Simulation summary

We ran WC on hexagonal LuNi<sub>5</sub> (No. 191) and found that its density of states within about 0.2 eV of the Fermi level is 1.003 states/eV per atom, its spin polarisation near the Fermi level is -24.37 % and its largest spin moment on one atom is 0.341 μB.

We ran GGA-PBE on Pt and found that its density of states within about 0.2 eV of the Fermi level is 1.893 states/eV per atom, its mean Fermi velocity is 4.003 10⁵ m/s, its shear modulus (Hill average) is 55.66 GPa, its Young's modulus (Hill average) is 155.3 GPa, its elastic constant C11 is 302.6 GPa and its elastic constant C12 is 217.6 GPa. Measurements on it find a shear modulus of 60.8 GPa (fcc (A1)), a Young's modulus of 172 GPa (293 K), a C11 of 347 GPa (fcc) and a C12 of 250.7 GPa (cubic, single crystal).

We ran GGA-PBEsol on orthorhombic CuGaCd (No. 47) (-0.75% biaxial strain parallel to (001)) and found that its density of states within about 0.2 eV of the Fermi level is 0.306 states/eV per atom, its mean Fermi velocity is 10.55 10⁵ m/s and its energy relative to the unstrained cell is 2.062 meV/atom.

We ran GGA-PBE on tetragonal SiPb (No. 119) and found that its density of states within about 0.2 eV of the Fermi level is 0.463 states/eV per atom and its mean Fermi velocity is 12.12 10⁵ m/s.

When hexagonal MnS (No. 194) (under an applied pressure of 7.5 GPa) is calculated with TPSS, the density of states within about 0.2 eV of the Fermi level is 0.390 states/eV per atom, the mean Fermi velocity is 2.729 10⁵ m/s and the largest spin moment on one atom is 2.476 μB. When MnS (Fm-3m) at ambient pressure is measured, the ordered moment is 4.54 μB (powder, for Mn, 4.2 K, neutron diffraction).

We ran GGA-PBEsol on purple plague (AuAl2) (Fm-3m) and found that its density of states within about 0.2 eV of the Fermi level is 0.301 states/eV per atom, its mean Fermi velocity is 10.96 10⁵ m/s and its melting point is 1208 K. In experiments on it, the melting point is 1334 K.

When HfZr2TiSi4 (Pm) (+3% biaxial strain in the (001) plane) is calculated with vdW-DF2, the density of states within about 0.2 eV of the Fermi level is 0.306 states/eV per atom, the energy relative to the unstrained cell is 21.40 meV/atom and the mean in-plane stress, positive in tension is 6.124 GPa.

We ran revTPSS on tetragonal rutile VO<sub>2</sub> ([001], [110] shear strain component = +2.25%) and found that its density of states within about 0.2 eV of the Fermi level is 0.481 states/eV per atom, its spin polarisation near the Fermi level is 99.81 % and its largest spin moment on one atom is 1.070 μB.

We ran vdW-DF-cx on TaMoSe4 (P-6m2) (-1.5% biaxial strain in the (0001) plane) and found that its density of states within about 0.2 eV of the Fermi level is 0.437 states/eV per atom.

We ran RPBE on hcp Ta (No. 194) and found that its density of states within about 0.2 eV of the Fermi level is 1.328 states/eV per atom and its mean Fermi velocity is 4.732 10⁵ m/s.

When tetragonal CoPdPt<sub>2</sub>Ge<sub>2</sub>Si<sub>2</sub> (No. 107) is calculated with PW91, the density of states within about 0.2 eV of the Fermi level is 0.211 states/eV per atom.

We ran r²SCAN on C54 TiSi<sub>2</sub> (-1.5% [100] uniaxial strain) and found that its density of states within about 0.2 eV of the Fermi level is 0.354 states/eV per atom.

When rhombohedral SnSiCrO<sub>6</sub> (No. 146) (using the SnSiMoO<sub>6</sub> cell parameters) is calculated with rev-vdW-DF2, the density of states within about 0.2 eV of the Fermi level is 0.484 states/eV per atom, the spin polarisation near the Fermi level is 100 % and the largest spin moment on one atom is 2.130 μB.

When cubic Ni<sub>2</sub>PdSn (No. 225) (using the Ni<sub>2</sub>CuSn cell parameters) is calculated with LDA, the density of states within about 0.2 eV of the Fermi level is 0.508 states/eV per atom, the mean Fermi velocity is 6.472 10⁵ m/s and the largest spin moment on one atom is 0.000 μB.

We ran GGA-PBEsol on rhombohedral Ge<sub>4</sub>Si<sub>3</sub>C<sub>3</sub> (No. 160) and found that its density of states within about 0.2 eV of the Fermi level is 0.259 states/eV per atom.

We ran GGA-PBEsol on rhombohedral PdNi (No. 166) (+2% biaxial strain parallel to (0001)) and found that its density of states within about 0.2 eV of the Fermi level is 1.559 states/eV per atom, its mean Fermi velocity is 2.924 10⁵ m/s, its spin polarisation near the Fermi level is -77.42 %, its largest spin moment on one atom is 0.863 μB, its energy relative to the unstrained cell is 10.97 meV/atom and its mean in-plane stress, positive in tension is 6.883 GPa.